DFT results

We ran HSE06@PBE on ZrMo2O8 (space group P-3m1) (-1.5% biaxial strain in the (0001) plane) and found that its computed band gap is 4.91 eV.
When BaSrZr2O6 (space group P4/mmm) (P4/mmm order with 67% unlike pairs) is calculated with HSE06@PBE, the computed band gap is 5.13 eV.
We ran PBE on NbPS (space group Immm) and found that its computed band gap is 0.00 eV. In the lab, it shows a band gap of 0 eV (a metal, no gap).
We ran PBE0 on cubic GeTe (remark: doubtful: the step to a band edge, which was taken from another method's bands, may not hold here) and found that its computed band gap is 0.78 eV. Experimentally, GeTe (amorphous) has an optical gap of 0.7 eV (amorphous).
When O5 Sb1 Ta1 (space group Cmmm) (at 5 GPa) is calculated with HSE06@PBE, the computed band gap is 2.31 eV.
When a freestanding sheet of In1 Sb1 Se2 Te1 (+0.5% biaxial strain in its plane) is calculated with HSE06@PBE, the computed band gap is 0.70 eV.
We ran LDA (VWN) on NaTl-type LiIn and found that its computed band gap is 0.00 eV.
We ran r²SCAN on AuNi4In3 (space group P-6m2) and found that its computed band gap is 0.00 eV.